Computed values

[GGA-PBEsol] Sb4SeTe5 [Imm2]: volume = 29.7 Å³ per atom
[r²SCAN] InBi [P2/m], P2/m order with 42% unlike pairs: volume = 30.2 Å³ per atom; vs experiment: InBi (P4/nmm): volume = 29.88 Å³/atom (diffraction)
[DFT-LDA] Sr2GeS3 [C2/c]: volume = 24.0 Å³ per atom
[HSE] SnSeTe [I2_12_12_1] (remark: doubtful: two programs disagree under PBEsol): volume = 37.1 Å³ per atom